{"compound": "hexagonal GaCuS2", "space_group": "P6_3/mmc", "method": "MACE-MPA-0 (machine-learned potential)", "C44 [GPa]": 7.68, "Poisson's ratio (Hill)": 0.364}
{"compound": "rock-salt HfN", "method": "LDA", "C44 [GPa]": 131.3, "Poisson's ratio (Hill)": 0.255, "longitudinal acoustic velocity (polycrystalline average) [km s⁻¹]": 6.194, "transverse elastic wave velocity in the polycrystal [km s⁻¹]": 3.550, "Debye temperature (elastic) [K]": 525.9, "expt.": "C44 150 GPa (295 K, neutron scattering), Poisson's ratio 0.25 (cubic), Debye temperature 421 K (B1, calorimetric, computed per mole of metal atoms only, low-temperature specific heat)"}
{"compound": "trigonal ordered In0.75Ga0.25Se", "space_group": "P3m1", "method": "SevenNet-l3i5+D3(BJ) (machine-learned potential)", "C44 [GPa]": 6.48, "Poisson's ratio (Hill)": 0.321}
{"compound": "trigonal ordered Sn0.5Si0.5C", "space_group": "P3m1", "system": "P3m1 configuration, 38% heteroatomic pairs", "method": "PET-MAD-S 1.6 (machine-learned potential)", "C44 [GPa]": 101.2, "highest phonon frequency at q = 0 for the cell used in the calculation [cm-1]": 907.5, "configurational energy relative to the ordered P3m1 structure containing 25% unlike pairs [meV/atom]": -6.312}
{"compound": "rhombohedral PtCo3Si4", "space_group": "R3", "method": "GFN1-xTB (tight binding)", "C44 [GPa]": 57.71}
{"compound": "tetragonal Co6MoTa", "space_group": "P4/mmm", "method": "MACE-MPA-0 (machine-learned potential)", "C44 [GPa]": 148.5, "Poisson's ratio (Hill)": 0.274, "longitudinal acoustic velocity (polycrystalline average) [km s⁻¹]": 5.957, "transverse elastic wave velocity in the polycrystal [km s⁻¹]": 3.324, "Debye temperature (elastic) [K]": 482.7}
{"compound": "trigonal ordered Ge0.5Sn0.5Se2", "space_group": "P-3m1", "method": "PBE+D3(BJ)", "C44 [GPa]": 10.48, "Poisson's ratio (Hill)": 0.285}
{"compound": "rhombohedral ordered Mg0.5Zn0.5Se", "space_group": "R-3m", "method": "PET-MAD-S 1.6 (machine-learned potential)", "C44 [GPa]": 29.45, "Poisson's ratio (Hill)": 0.307, "longitudinal acoustic velocity (polycrystalline average) [km s⁻¹]": 4.666, "transverse elastic wave velocity in the polycrystal [km s⁻¹]": 2.460, "Debye temperature (elastic) [K]": 303.0}
{"compound": "tetragonal In3GaAs2Bi2", "space_group": "P-4m2", "system": "at the lattice parameters of In3GaAs2Sb2", "method": "MACE-MPA-0+D3(BJ) (machine-learned potential)", "C44 [GPa]": 22.78, "Poisson's ratio (Hill)": 0.397, "longitudinal acoustic velocity (polycrystalline average) [km s⁻¹]": 3.482, "transverse elastic wave velocity in the polycrystal [km s⁻¹]": 1.438, "Debye temperature (elastic) [K]": 155.5}
{"compound": "trigonal Sn5Si", "space_group": "P-3m1", "method": "PBEsol", "C44 [GPa]": 21.64, "Poisson's ratio (Hill)": 0.284, "estimated Vickers hardness (empirical correlation) [GPa]": 3.461, "longitudinal acoustic velocity (polycrystalline average) [km s⁻¹]": 3.771, "transverse elastic wave velocity in the polycrystal [km s⁻¹]": 2.071, "Debye temperature (elastic) [K]": 216.1}
{"compound": "trigonal Al2Co3Ti", "space_group": "P-3m1", "method": "PET-OMat-S (machine-learned potential)", "C44 [GPa]": 62.89}
{"compound": "Rb2Cs2PBr", "space_group": "R-3m", "system": "on the lattice of Rb2Cs2PCl", "method": "PET-MAD-S 1.6 (machine-learned potential)", "C44 [GPa]": 5.04, "Poisson's ratio (Hill)": 0.332, "longitudinal acoustic velocity (polycrystalline average) [km s⁻¹]": 2.426, "transverse elastic wave velocity in the polycrystal [km s⁻¹]": 1.216, "Debye temperature (elastic) [K]": 113.5}
{"compound": "hexagonal Pt9Fe", "space_group": "P-6m2", "method": "PET-OMat-S (machine-learned potential)", "C44 [GPa]": 26.02}
{"compound": "Ti2NbCN2", "space_group": "P3m1", "method": "MACE-MPA-0 (machine-learned potential)", "C44 [GPa]": 194.1, "Poisson's ratio (Hill)": 0.257, "longitudinal acoustic velocity (polycrystalline average) [km s⁻¹]": 8.917, "transverse elastic wave velocity in the polycrystal [km s⁻¹]": 5.097, "Debye temperature (elastic) [K]": 778.3}
{"compound": "tetragonal PdZrCu2", "space_group": "P4/mmm", "method": "EAM (force field)", "C44 [GPa]": 80.88, "Poisson's ratio (Hill)": 0.387, "longitudinal acoustic velocity (polycrystalline average) [km s⁻¹]": 4.543, "transverse elastic wave velocity in the polycrystal [km s⁻¹]": 1.952, "Debye temperature (elastic) [K]": 266.9}
{"compound": "4H-Si", "method": "GFN1-xTB (tight binding)", "C44 [GPa]": 37.79, "Poisson's ratio (Hill)": 0.270, "estimated Vickers hardness (empirical correlation) [GPa]": 6.853, "longitudinal acoustic velocity (polycrystalline average) [km s⁻¹]": 8.241, "transverse elastic wave velocity in the polycrystal [km s⁻¹]": 4.627, "Debye temperature (elastic) [K]": 547.1, "expt.": "Si (Fd-3m): Poisson's ratio 0.23 (substrate, approximate), microindentation hardness 1100 kgf/mm² (293 K, as cast), transverse speed of sound 5.84 km/s (approximate, anisotropic); Si (cubic, Fd-3m): longitudinal speed of sound 8.98 km/s (0 K); Si (diamond type, Fd-3m): Debye temperature 625 K"}
{"compound": "B4 MgO", "method": "PET-MAD-S 1.6 (machine-learned potential)", "C44 [GPa]": 63.28, "Poisson's ratio (Hill)": 0.330, "longitudinal acoustic velocity (polycrystalline average) [km s⁻¹]": 7.812, "transverse elastic wave velocity in the polycrystal [km s⁻¹]": 3.938, "Debye temperature (elastic) [K]": 577.5, "expt.": "MgO (Fm-3m): Poisson's ratio 0.18 (298 K), longitudinal speed of sound 9.661 km/s, transverse speed of sound 5.76 km/s (293 K), Debye temperature 946 K (calorimetric, low-temperature limit)"}
{"compound": "rhombohedral ordered Ge0.1Si0.9", "space_group": "R3m", "method": "SevenNet-0 (machine-learned potential)", "C44 [GPa]": 42.55, "Poisson's ratio (Hill)": 0.284, "estimated Vickers hardness (empirical correlation) [GPa]": 6.906, "longitudinal acoustic velocity (polycrystalline average) [km s⁻¹]": 7.623, "transverse elastic wave velocity in the polycrystal [km s⁻¹]": 4.184, "Debye temperature (elastic) [K]": 505.9}
{"compound": "wurtzite CuCl", "method": "SevenNet-l3i5 (machine-learned potential)", "C44 [GPa]": 8.60, "Poisson's ratio (Hill)": 0.409, "longitudinal acoustic velocity (polycrystalline average) [km s⁻¹]": 3.908, "transverse elastic wave velocity in the polycrystal [km s⁻¹]": 1.532, "Debye temperature (elastic) [K]": 191.5, "expt.": "CuCl (sphalerite, F-43m): Debye temperature 240 K (300 K); CuCl (zincblende, F-43m): Poisson's ratio 0.396 (Hill average from single-crystal stiffnesses, ultrasonic pulse), longitudinal speed of sound 3.512 km/s (Hill average from single-crystal stiffnesses, ultrasonic pulse), transverse speed of sound 1.456 km/s (Hill average from single-crystal stiffnesses, ultrasonic pulse)"}
{"compound": "hexagonal Al7Li", "space_group": "P-6m2", "method": "MACE-MPA-0 (machine-learned potential)", "C44 [GPa]": 9.61, "Poisson's ratio (Hill)": 0.386, "longitudinal acoustic velocity (polycrystalline average) [km s⁻¹]": 5.982, "transverse elastic wave velocity in the polycrystal [km s⁻¹]": 2.576, "Debye temperature (elastic) [K]": 340.9}
{"compound": "CaYPS", "space_group": "P4/mmm", "system": "on the lattice of CaYAsS", "method": "PBEsol", "C44 [GPa]": 41.60}
{"compound": "WMoAl10", "space_group": "P312", "method": "PET-OMat-S (machine-learned potential)", "C44 [GPa]": 110.8}
{"compound": "trigonal SnTiS3Se", "space_group": "P3m1", "method": "LDA", "C44 [GPa]": 13.10}
{"compound": "CuAu-ordered GaAs0.5Sb0.5", "method": "LDA", "C44 [GPa]": 44.42, "Poisson's ratio (Hill)": 0.264, "estimated Vickers hardness (empirical correlation) [GPa]": 5.247, "longitudinal acoustic velocity (polycrystalline average) [km s⁻¹]": 4.401, "transverse elastic wave velocity in the polycrystal [km s⁻¹]": 2.491, "Debye temperature (elastic) [K]": 282.4}